DFT results

Hf₂Nb₂CrN₅ (No. 139), under biaxial strain of +2.4% in the (001) plane / r2SCAN meta-GGA / electronic DOS in a window of about ±0.2 eV centered on the Fermi energy 0.389 states/eV per atom / spin polarization ratio near the Fermi energy 2.24 % / largest local magnetic moment (spin contribution) 3.045 μB
BaHfGe₂Cl (No. 9), ε_[100] = +2.4%, uniaxial / r2SCAN meta-GGA / electronic DOS in a window of about ±0.2 eV centered on the Fermi energy 0.319 states/eV per atom / ΔE vs. the undeformed cell 2.351 meV per atom / uniaxial stress σ (positive in tension) 1.304 GPa
K₂OsCl₄Br₂ (No. 44), at 2 gigapascals / GGA-PBE / electronic DOS in a window of about ±0.2 eV centered on the Fermi energy 0.483 states/eV per atom / spin polarization ratio near the Fermi energy -96.41 % / largest local magnetic moment (spin contribution) 1.277 μB
ZrIrSi₂ (No. 31) / r2SCAN meta-GGA / electronic DOS in a window of about ±0.2 eV centered on the Fermi energy 0.388 states/eV per atom
ZrSi₃C₂Ge₂ (No. 156), at 5 gigapascals / GGA-PBE / electronic DOS in a window of about ±0.2 eV centered on the Fermi energy 0.317 states/eV per atom
SrNi₂Ge₂ (No. 139), at 9 gigapascals / GGA-PBEsol / electronic DOS in a window of about ±0.2 eV centered on the Fermi energy 0.656 states/eV per atom
Ag₂InSn (No. 156), under biaxial strain of +0.8% in the (0001) plane / GGA-PBEsol (remark: doubtful) / electronic DOS in a window of about ±0.2 eV centered on the Fermi energy 0.369 states/eV per atom / ΔE vs. the undeformed cell 0.998 meV per atom
PtCoSi₂ (No. 26), ε_[100] = +1.2%, uniaxial / GGA-PBE / electronic DOS in a window of about ±0.2 eV centered on the Fermi energy 0.216 states/eV per atom / ΔE vs. the undeformed cell 0.764 meV per atom / uniaxial stress σ (positive in tension) 1.769 GPa
Hf2Ti2VN5 (I4/mmm), +2% biaxial strain in the (001) plane / LAK / electronic DOS in a window of about ±0.2 eV centered on the Fermi energy 0.487 states/eV per atom
α-Fe, starting from a body-centered cubic lattice / revPBE / electronic DOS in a window of about ±0.2 eV centered on the Fermi energy 0.952 states/eV per atom / mean carrier speed at the Fermi energy 3.966 10⁵ m/s / spin polarization ratio near the Fermi energy 47.57 % / largest local magnetic moment (spin contribution) 2.248 μB [experiment: ordered moment = 2.2 μB (for Fe, neutron scattering)]
Al₃Te₂S (No. 164) / GGA-PBEsol (remark: doubtful) / electronic DOS in a window of about ±0.2 eV centered on the Fermi energy 0.447 states/eV per atom
CoNiCuAl₃ (No. 38) / SCAN / electronic DOS in a window of about ±0.2 eV centered on the Fermi energy 0.398 states/eV per atom
Pt₃In₅Al (No. 156) / PW91 / electronic DOS in a window of about ±0.2 eV centered on the Fermi energy 0.375 states/eV per atom
Y₂CuO₄ (No. 139), with the lattice vectors of Gd₂CuO₄ / GGA-PBEsol / electronic DOS in a window of about ±0.2 eV centered on the Fermi energy 0.099 states/eV per atom
NbMoN2 (P-6m2), at 10 GPa / r²SCAN+rVV10 / electronic DOS in a window of about ±0.2 eV centered on the Fermi energy 0.417 states/eV per atom / mean carrier speed at the Fermi energy 5.147 10⁵ m/s
Mg₂ZnCu₃ (No. 166) / GGA-PBE / electronic DOS in a window of about ±0.2 eV centered on the Fermi energy 0.375 states/eV per atom